First-principles data

[DFT (r2SCAN)] RuAsO4 [#109], 99Ru Mössbauer spectrum: isomer shift against Ru metal (Ru) = -0.45 mm/s, quadrupole coupling (Ru) = -0.91 mm/s, field gradient Vzz (Ru) = -11.7 ×10²¹ V/m², field gradient's asymmetry (Ru) = 0.74
[r²SCAN+rVV10] Rb3Ag2CaBr9 [#164]: nearest neighbours (Ag–Br) = 2.66 Å, nearest neighbours (Ca–Br) = 2.80 Å, nearest neighbours (Rb–Br) = 3.81 Å
[hybrid DFT (HSE06)] CsTl2SbBr6 [R3]: theoretical band gap = 3.49 eV
[r²SCAN+rVV10] K2SbCl5 [#14]: mean Bader charge (K) = 0.87 e, mean Bader charge (Sb) = 1.67 e, mean Bader charge (Cl) = -0.68 e
[hybrid DFT (HSE06)] CuZnCr4Te8 [#216]: theoretical band gap = 0.00 eV
[DFT (r2SCAN)] MgRu6Ga5 [#71]: net moment = 0.20 μB per atom
[DFT (r2SCAN)] MnPd6As [#123]: volume = 15.0 Å³ per atom
[r²SCAN+rVV10] Na3NpGe2Se6 [#12]: sizes of spin moments (with spin-orbit coupling, Np) = 2.82 μB
[r²SCAN+rVV10] Tm2CBrCl [#156]: electron mass (in the ab plane) = 0.35 m_e, electron mass (along c) = 2.2 m_e
[DFT (r2SCAN)] VMo [Imma]: plasma frequency = 6.40 eV, rms Fermi velocity = 5.81 ×10⁵ m/s, resistivity times mean free path = 7.52 ×10⁻¹⁶ Ω m², lowest plasma frequency = 5.53 eV, highest plasma frequency = 7.04 eV, resistivity times mean free path along best axis = 6.42 ×10⁻¹⁶ Ω m²
[r²SCAN+rVV10] In2TeSe4 [#87]: shear modulus = 18.0 GPa, Young's modulus = 43.7 GPa, Poisson ratio = 0.21, density = 5.61 g/cm³, hydrostatic bulk modulus = 24.3 GPa, universal anisotropy index = 0.73
[DFT (r2SCAN)] Rh8SnGe2 [#71]: plasma frequency = 3.46 eV, rms Fermi velocity = 2.78 ×10⁵ m/s, resistivity times mean free path = 12.2 ×10⁻¹⁶ Ω m², lowest plasma frequency = 3.29 eV, highest plasma frequency = 3.61 eV, resistivity times mean free path along best axis = 11.2 ×10⁻¹⁶ Ω m²
[hybrid DFT (HSE06)] RbCdInBi2 [#119]: theoretical band gap with spin-orbit coupling = 0.00 eV
[DFT (r2SCAN)] LaNi2SbAs [#129]: resistivity times mean free path along worst axis = 49.3 ×10⁻¹⁶ Ω m²
[r²SCAN+U] Ca6Ni5O15 [#4]: shear modulus = 59.0 GPa, Young's modulus = 151 GPa, Poisson ratio = 0.28, density = 4.34 g/cm³, hydrostatic bulk modulus = 114 GPa, universal anisotropy index = 0.44
[r²SCAN+rVV10] Tl4PaS4 [#12]: hole density of states mass = 14 m_e, effective density of valence states at 300 K = 1.3e+21 per cm³, distance to the next valence band of its spin = 1.40 eV
[DFT (r2SCAN)] ScTiCo2Sb2 [#31]: mean Bader charge (Sc) = 1.51 e, mean Bader charge (Ti) = 1.38 e, mean Bader charge (Co) = -0.88 e, mean Bader charge (Sb) = -0.57 e
[DFT (r2SCAN)] La3IrPt [#12]: absorption of a small sphere in water (400 to 700 nm) = 17 μm²/μm³, absorption of a small sphere in water (700 to 1350 nm) = 7.1 μm²/μm³
[GW (G₀W₀@r²SCAN)] MnPS3 [#12]: theoretical band gap = 3.12 eV [observed: band gap 3.0 eV]
[r²SCAN+rVV10] Au2AsTe [#8]: states at Fermi level with spin-orbit coupling = 0.29 per eV per atom
[DFT (r2SCAN)] Pd5Cu7 [C2/m]: reflectance (450 nm) = 56 %, reflectance (550 nm) = 61 %, reflectance (633 nm) = 65 %, reflectance (650 nm) = 65 %
[DFT (r2SCAN)] Y6MgRu5 [#71]: width of hyperbolic range = 0.00 eV, mean interband ε2 from 800 to 2500 nm = 37
[DFT (r2SCAN)] Ni3ZnGa2 [P4/mmm]: quadrupole coupling size (Ga) = 1.67 MHz, highest NQR line (Ga) = 0.835 MHz
[DFT (r2SCAN)] Ca5AuSi2 [#140] (remark: metallic, and in good metals electrons carry most of the heat): bulk over shear modulus = 1.69, longitudinal sound speed = 4.70 km/s, transverse sound speed = 2.70 km/s, mean sound speed = 3.00 km/s, Debye temperature = 297 K, minimum lattice thermal conductivity = 0.62 W/(m K)
[DFT (r2SCAN)] CsCoNp2S4 [#63]: largest spin moment within a sphere = 3.61 μB
[DFT (r2SCAN)] Y6PtAs2S3 [#12]: states at the Fermi level per eV per atom of its element (Y 4d) = 0.77, states at the Fermi level per eV per atom of its element (Pt 5d) = 0.12, states at the Fermi level per eV per atom of its element (As 4s) = 0.004, states at the Fermi level per eV per atom of its element (As 4p) = 0.092, states at the Fermi level per eV per atom of its element (S 3p) = 0.069
[DFT (r2SCAN)] Ag5(SeO4)F2 [#38]: colour CIELAB (L*) = 29, colour CIELAB (a*) = -1, colour CIELAB (b*) = -13, colour CIELAB (C*) = 13
[DFT (r2SCAN)] NbO-type WN: absorption of a small sphere in water (400 to 700 nm) = 8.3 μm²/μm³, absorption of a small sphere in water (700 to 1350 nm) = 7.2 μm²/μm³
[r²SCAN+U] K2LiPuCl6 [P21/c]: energy of formation = -2.30 eV per atom
[r²SCAN+rVV10] SnS [#70]: gap slope with pressure = -131 meV/GPa, theoretical gap slope with log volume = 4.34 eV, theoretical least direct gap slope with log volume = 4.45 eV, hydrostatic bulk modulus = 33.2 GPa [observed: SnS (alpha): bulk modulus 36.6 GPa]
[DFT (r2SCAN)] Y5MgAg4 [#123]: elastic constant (C11) = 94.2 GPa, elastic constant (C12) = 50.7 GPa, elastic constant (C13) = 50.9 GPa, elastic constant (C33) = 74.7 GPa, elastic constant (C44) = 35.6 GPa, elastic constant (C66) = 35.1 GPa
[r²SCAN+U] Cu2TaF8 [#164]: mean Bader basin volume (Cu) = 12.8 Å³, mean Bader basin volume (Ta) = 8.6 Å³, mean Bader basin volume (F) = 13.9 Å³